- monoclinic C<sub>6</sub>H<sub>4</sub>BCl<sub>3</sub>N<sub>2</sub>Se (No. 12): PET-OMAD-S+D3(BJ) (machine-learned potential) V/N 13.3 Å3/atom [observed: volume = 14.43 Å³/atom (296 K, diffraction)]